First-principles data

Experimentally, BeSe (F-43m) has a = 5.13 Å (sphalerite). At the optB88-vdW level, B3 BeSe shows a lattice parameter a of 5.182 Å.
As measured, VB2 (P6/mmm) has a = 2.998, c = 3.056 Å (C32, V-rich). According to BLYP, hexagonal VB₂ has a lattice parameter a of 3.007 Å and a unit-cell parameter c of 3.098 Å.
In experiments on HfGeO4 (I41/a), a = 4.849 Å (scheelite, X-ray diffraction). At the HSEsol level, HfGeO4 (space group I41/a) shows a lattice parameter a of 4.821 Å and a unit-cell parameter c of 10.410 Å.
In the lab, GeS (Pnma) shows a static permittivity of 25.1 (along c). At the PBE+D3 level, orthorhombic GeS (remark: D3 may have made this false) shows an ε_s of 21.9.
At the G0W0 from HSE06 level, RbBa2P5O15 (space group Pc) (on the r2SCAN structure) shows a calculated band gap E_g of 9.23 eV.
Experimentally, NaIO4 (I41/a) has a formation enthalpy of -429.3 kJ/mol (298.15 K). According to r²SCANh, scheelite-type NaIO4 (space group I41/a) has a ΔH_f of -0.66 eV atom⁻¹.
Experiment gives YAl3 (P63/mmc) a formation enthalpy of -185.6 kJ/mol (Calvet calorimetry). At the LAK level, D019 YAl₃ (space group P6₃/mmc) shows a ΔH_f of -0.45 eV atom⁻¹.
As measured, CoSb3 (Im-3) has a band gap of 0.23 eV (skutterudite). According to HSE06+D3, CoSb₃ skutterudite has a calculated band gap E_g of 0.75 eV.
Experiment gives SiP2O7 (P21/c) a volume of 10.88 Å³/atom (diffraction). At the BLYP level, cubic SiP₂O₇ (space group Pa-3) shows a volume per atom of 11.8 Å^3/atom.
In the lab, HfB2 (P6/mmm) shows a shear modulus of 228 GPa, a Young's modulus of 500 GPa (polycrystal) and a Poisson's ratio of 0.12 (polycrystal). According to RPBE, AlB2-type HfB2 (space group P6/mmm) has a rigidity modulus μ of the isotropic aggregate of 232 GPa, a tensile modulus (isotropic) of 527 GPa, an orientation-averaged Poisson's ratio of 0.134, an elastic modulus C11 of 575 GPa, an elastic modulus C12 of 63.8 GPa and an elastic modulus C13 of 115 GPa.
At the r²SCAN0 level, KYbW2O8 (space group C2/c) (remark: in its own antiferromagnetic order) shows a net magnetization of 0.00 μB per atom.
According to optB88-vdW, Pd₂ZrGa (space group Fm-3m) has a ΔH_f of -0.72 eV atom⁻¹.
When ZnS (phase not stated) is measured, the static permittivity is 8.3 (300 K). According to r2SCAN, wurtzite ZnS (space group P63mc) has an ε_s of 8.4.
Experiment gives Y2Ti2O7 (Fd-3m) a formation enthalpy of -3874 kJ/mol (298 K). At the r2SCAN level, pyrochlore Y₂Ti₂O₇ shows a ΔH_f of -3.64 eV atom⁻¹.
At the r²SCAN+U level, BaMnO3 (space group P63mc) shows a ΔH_f of -2.54 eV atom⁻¹.
Experiment gives BaMoO4 (I41/a) a = 5.56 Å (powder XRD). At the r²SCAN0 level, scheelite-type BaMoO₄ shows a lattice parameter a of 5.595 Å and a unit-cell parameter c of 12.685 Å.